First-principles data

Crystal  Symmetry  Case  Theory  Remark  Result  measured
Hf3NbS8  P2/m  neutral Hf vacancy (site 1 of 3), 24-atom cell, from the pure elements  PBE+D3(BJ)  -  defect formation energy 8.8 eV  -
Remeika phase La₃Co₄Sn₁₃  -  Zn substituting for Sn (12-fold site), 1 of 26 replaced  PBEsol  -  substitution energy 0.3 eV  -
half-Heusler MgCuSn  -  neutral Mg-on-Sn antisite, 24-site supercell, all Δμ = 0 relative to the elemental phases  PBEsol  -  defect formation energy 0.8 eV  -
trigonal GaY₂N₃  P3m1, #156  neutral Y self-interstitial, cell size N_atoms = 24  PBEsol  -  largest shift of a host atom 2.019 Å  -
InBP2  R3m  (11-20) surface, 7.3 Å film  PBEsol  -  mean distance to the nearest neighbour 2.082 Å; distance between the film's outermost nuclei 6.535 Å; shortest distance between two atoms 1.916 Å  -
rhombohedral BiSbSeTe₂  R3m, #160  2D sheet, 2 layers thick  HSE06  -  calculated smallest direct gap 0.697 eV  -
monoclinic Ta₂O₅  C2/m, #12  P substituting for O (site 1 of 3), x_P = 20%  PBEsol  doubtful  lattice constant a 8.489 Å; lattice constant b 6.826 Å; lattice constant c 5.578 Å; change in volume per atom 12.13 %  -
cubic Mg₃Ru₂  P4₁32, #213  (001) facet, slab thickness = 5.2 Å  PBE  -  mean distance to the nearest neighbour 2.622 Å; distance between the film's outermost nuclei 4.806 Å; shortest distance between two atoms 2.406 Å  -
Pt₄SeS₃Te₄  -  2D sheet  r²SCAN  doubtful  hole mass (harmonic mean over directions) 1.774 m_e  -
monoclinic ZrO₂  -  (001) facet, slab thickness = 10.4 Å  MACE-MPA-0 (machine-learned potential)  -  surface energy 1.1 J/m²  ZrO2 (monoclinic, P21/c): mean surface energy = 3.4 J/m² (surface enthalpy, anhydrous surface, averaged over facets, calorimetry on nanoparticles)
Si-I  -  -  GFN1-xTB (tight binding)  -  volume 22 Å³ per atom  volume = 20.02 Å³/atom (diffraction)
AgGaNBr  R3m  -  PBEsol  -  volume 17 Å³ per atom  -
trigonal HfSSe  P3m1, #156  2D sheet, number of layers: 1  PBE+D3(BJ)  -  cleavage energy 0.4 J/m²  -
trigonal ordered Sc₀.₅Al₀.₅N  P3m1, #156  (112̄0) facet, slab thickness = 5.0 Å  PBE  -  surface energy 1.6 J/m²  -
orthorhombic Y₂AlSi₂  Immm, #71  (100) facet, slab thickness = 4.1 Å  MACE-MPA-0 (machine-learned potential)  -  surface energy 1.3 J/m²  -
orthorhombic ordered W₀.₅Mo₀.₅Pt  Pmm2, #25  -  rSCAN  -  energy of formation -0.3 eV per atom  -
B2 CoAl  Pm-3m  -  r²SCAN  -  volume 11 Å³ per atom  -
trigonal In₂AlAs₂Sb  P3m1, #156  -  PBEsol  without LO-TO splitting  top optical phonon 344 cm⁻¹  -
vacancy-ordered double perovskite Cs₂TeCl₆  -  (111) facet, slab thickness = 18.7 Å  r²SCAN  -  ionization potential 6.3 eV  -
monoclinic GaAlO₃  Cc, #9  (010) facet, slab thickness = 8.4 Å  r2SCAN+rVV10  -  ionization potential 7.4 eV  -
MgZnSe2  P3m1  (11-20) surface, 6.2 Å film  r²SCAN  -  calculated band gap 3.1 eV  -
Mg3ZnO4  C2/m  (010) surface, 7.6 Å film  PBE  -  mean distance to the nearest neighbour 2.047 Å; distance between the film's outermost nuclei 6.006 Å; shortest distance between two atoms 1.987 Å  -
GaAl3N2As2  R3m  -  BLYP  -  density of states within about 0.4 eV of the Fermi level 0.145 states/eV per atom  -
rhombohedral ordered GeS₁.₇₅Se₀.₂₅  R3m, #160  neutral Ge vacancy (next to 6 S), 24-site supercell, all Δμ = 0 relative to the elemental phases  PBE  doubtful: it includes the strain energy of another functional's geometry  defect formation energy 4.3 eV  -
TiVO4  Cm  -  r²SCAN  -  net moment 0.2 μB per atom  -
monoclinic SnGeSiN₄  P2₁/m, #11  (010) facet, slab thickness = 4.7 Å  SevenNet-l3i5 (machine-learned potential)  -  surface energy 1.8 J/m²  -
novgorodovaite (CaCH₂O₃Cl)  -  -  MACE-MPA-0 (machine-learned potential)  -  energy of formation -1.8 eV per atom  -
tetragonal NbSiAs  P4/nmm, #129  (100) facet, slab thickness = 7.0 Å  PBEsol  -  density of states within about 0.2 eV of the Fermi level 0.602 states/eV per atom  -
hexagonal Tl₂VCS  P6̄m2, #187  -  PBEsol  doubtful: it includes the strain energy of another functional's geometry  energy of formation 0.3 eV per atom  -
monoclinic MgZn₂Cd₃O₆  Cm, #8  -  SevenNet-0 (machine-learned potential)  -  bulk modulus 107 GPa  -
α-SnS  Pnma  (010) surface, 6.0 Å film  optB86b-vdW  -  electron affinity 4.4 eV  SnS (Pnma): electron affinity = 3.65 eV (single crystal, 300 K, XPS and IPES)
GeBiSbTe₂Se₂  -  2D sheet  PBEsol  -  electron affinity 4.7 eV  -